Within PBEsol, TiTaSi4 [Amm2] is found to have a lattice constant a of 3.576 Å, a lattice constant b of 3.529 Å and a lattice constant c of 13.56 Å.
Within r²SCAN+D3(BJ), WS3 [P4/ncc, No. 130] is found to have a lattice constant a of 5.799 Å, a lattice constant c of 11.38 Å, a density of 4.862 g/cm³, a mean distance to the nearest neighbour of 2.188 Å and a mean distance from W to its 5 nearest neighbours of 2.287 Å.
α-MoSi2 [I4/mmm, No. 139] was studied in PBEsol, where its lattice constant a equals 3.190 Å, its lattice constant c equals 7.821 Å, its density equals 6.347 g/cm³, its mean distance to the nearest neighbour equals 2.586 Å and its shortest distance between two atoms equals 2.580 Å. In the lab, it shows a = 3.206, c = 7.845 Å (C11b) and a density of 6.24 g/cm³ (tetragonal, theoretical density).
Nb [Im-3m, No. 229] was studied in PBE, where its lattice constant a equals 3.305 Å, its density equals 8.547 g/cm³, its mean distance to the nearest neighbour equals 2.862 Å and its shortest distance between two atoms equals 2.862 Å. When Nb (Im-3m) is measured, a = 3.3 Å (body-centred cubic, 300 K, X-ray diffraction) and the density is 8.55 g/cm³ (annealed sheet).